First-principles data

orthorhombic ordered Ba0.5Sr0.5NiZnSi2 (space group C222) was studied in DFT-HSE06, where its computed band gap equals 0.00 eV. Within DFT-r2SCAN, rhombohedral ordered Sn0.5Ge0.5Se0.5Te0.5 (space group R3m) is found to have a computed band gap of 0.53 eV. tetragonal Nb5RuGe2 (space group P-4m2) was studied in vdW-DF-cx, where its computed band gap equals 0.00 eV. tetragonal ordered Si0.5Sn0.25Ge0.25 (space group P-4m2) (superlattice, 1/1 stacking) was studied in WC (remark: doubtful: the gap is so narrow that the bands may be crossed or inverted), where its computed band gap equals 0.12 eV. tetragonal TaTiSi (space group P4/mbm) (superlattice, 1/1 stacking) was studied in DFT-HSE06, where its computed band gap equals 0.00 eV. Within DFT-HSE06, Ti4CdAu (space group P4/mmm) (1 + 1 superlattice) is found to have a computed band gap of 0.00 eV. Within M11, tetragonal ordered ZnS0.25Se0.25Te0.5 (space group I-4) is found to have a computed band gap of 6.76 eV. monoclinic HfTiTe3 (space group P2_1/m) was studied in DFT (LDA), where its computed band gap equals 0.00 eV. Within MN12-SX, monoclinic CrWB8 (space group P2/m) (superlattice, 1/1 stacking) is found to have a computed band gap of 0.00 eV. tetragonal Ta2Ti2WRu3 (space group P4/mmm) (superlattice, 4/4 stacking) was studied in DFT-HSE06, where its computed band gap equals 0.00 eV. tetragonal CuScS2 (space group I-42d) was studied in DFT-HSE06, where its computed band gap equals 2.27 eV. Measurements on CuScS2 (P3m1) find a band gap of 2.05 eV (powder, diffuse reflection spectroscopy). CsCl-type RhAl was studied in DFT (LDA), where its computed band gap equals 0.00 eV. Within DFT-PBEsol, tetragonal TaTiCo2 (space group P4/mmm) (superlattice, 1/1 stacking) is found to have a computed band gap of 0.00 eV. Within rev-vdW-DF2, cubic Ta3Rh (space group Pm-3n) is found to have a computed band gap of 0.00 eV. As measured, it has a band gap of 0 eV (A15, a metal, no gap). rhombohedral BiInAsP (space group R3m) (superlattice, 2/2 stacking) was studied in DFT-r2SCAN, where its computed band gap equals 0.00 eV. Within r²SCAN+SOC, hexagonal GdAlGa (space group P6/mmm) (superlattice, 1/1 stacking) is found to have a computed band gap of 0.00 eV.